Within GGA-PBE, Fe2 P1 (space group P$\bar{6}$2m) is found to have a volume per atom of 11 A^3/atom. When it is measured, the volume is 11.46 Å³/atom (diffraction).
Within r²SCAN, Ba1 Cu1 F1 Se1 (space group P4/nmm) is found to have a volume per atom of 20 A^3/atom.
B6 Ca1 (space group Pm$\bar{3}$m) was studied in BEEF-vdW, where its volume per atom equals 10 A^3/atom. When B6 Ca1 (Pm-3m) is measured, the volume is 10.21 Å³/atom (diffraction).
Within HSE, euclase (BeAlSiO$_{4}$(OH)) is found to have a volume per atom of 9 A^3/atom. In experiments on BeAlSiO4(OH) (P21/c), the volume is 8.67 Å³/atom (diffraction).
RbPb2Cl5 (space group P21/c) was studied in MS2, where its volume per atom equals 28 A^3/atom.
Within r2SCAN+rVV10, Ca3Al2Si3O12 (space group Ia-3d) is found to have a volume per atom of 10 A^3/atom. When Ca3Al2Si3O12 (Ia-3d) is measured, the volume is 10.40 Å³/atom (diffraction).
half-Heusler HfPdSn (space group F-43m) was studied in HSE06+D3, where its volume per atom equals 20 A^3/atom. When it is measured, the volume is 20.83 Å³/atom (diffraction).
Within rev-vdW-DF2, WB4 (space group P63/mmc) is found to have a volume per atom of 8 A^3/atom.